- NiCuSe2S2 (P2/m), +1.5% uniaxial strain along [001]: DFT-PBE electronic density of states near the Fermi level (within about 0.2 eV) 0.579 states/eV per atom
- SnSi2O6 (C222, #21): rigid-ion Morse (force field) volume 16.8 A^3/atom
- ordered Sn0.5Si0.5O2 (Cmmm, #65): DFT-PBEsol volume 10.0 A^3/atom
- MnSe (manganese(II) selenide) (R-3m, #166), 6 GPa: BLYP total magnetic moment per atom 0.00 μ_B/atom
- ordered In0.25Al0.5Ga0.25P0.75Sb0.25 (P1, #1): SevenNet-l3i5 (machine-learned potential) ΔHf -0.36 eV per atom
- InGaAl4N6 (P3m1, #156), +1.5% biaxial strain parallel to (0001): DFT-PBEsol relative change in the (0001) interplanar spacing -0.850 %
- Cs2Ca2Cl5Br (Cmmm): PET-OMAD-S (machine-learned potential) G_Hill 13.89 GPa, Young's modulus (Voigt–Reuss–Hill average) 35.26 GPa
- cubic PbZrO3 (Pm-3m): LAK volume 14.7 A^3/atom [experiment: PbZrO3 (Pbam): volume = 14.25 Å³/atom (300 K, diffraction)]
- Cu15Al4 (P4/mmm), -3% biaxial strain in the (001) plane: DFT-PBE volume 12.5 A^3/atom
- AlPO4 (aluminum orthophosphate) (I-42m, #121): DFT (LDA) (remark: doubtful: it includes the strain energy of another functional's geometry) ΔHf -2.58 eV per atom [experiment: AlPO4 (phase not stated): formation enthalpy = -1733.8 kJ/mol (single crystal, 298 K)]
- Al (aluminum), initial structure: fcc: revPBE+D3(BJ) volume 15.4 A^3/atom [experiment: volume = 16.41 Å³/atom (diffraction)]
- NbSe2 (niobium diselenide) (R-3m, #166): PBE+D3(BJ) electronic density of states near the Fermi level (within about 0.2 eV) 0.592 states/eV per atom, ⟨vF⟩ 4.740 10⁵ m/s, isotropically averaged Drude plasma energy 4.247 eV, in-plane Drude plasma frequency 4.938 eV, unscreened plasma frequency along c 2.309 eV, ρ0λ averaged over transport directions 14.00 10⁻¹⁶ Ω m² [experiment: NbSe2 (P63/mmc): plasma energy = 2.71 eV (in the basal plane, from the integrated optical conductivity, on a single crystal), plasma energy = 2.71 eV (in the basal plane, conductivity sum rule to 8), plasma energy = 1.21 eV (along c, from the integrated optical conductivity, on a single crystal)]